When tetragonal Ba3Cu2O5S2Sc2 (I4/mmm) ((110) plane strained biaxially by -0.5%) is calculated with r2SCAN, the lattice constant a is 4.142 Å, the lattice constant c is 27.06 Å, the ρ is 5.532 g/cc, the mean distance to the closest neighbouring atom is 2.309 Å, the shortest Ba nearest-neighbour distance is 2.682 Å and the largest Ba–ligand distance in the first coordination shell is 3.070 Å. Experimentally, unstrained Ba3Cu2O5S2Sc2 (I4/mmm) has a = 4.146 Å (powder XRD).
When C18H16N2S4 (P-1) is calculated with r2SCAN (remark: doubtful: it includes the strain energy of another functional's geometry), the ΔH_f is 0.0 eV/atom.
When monoclinic La2SSe2 (C2/m) is calculated with r2SCAN (remark: doubtful), the conduction-band effective mass is 0.64 m_e.
When Rh3Zn2In (P4/mmm) is calculated with PBEsol, the B_0 is 192 GPa.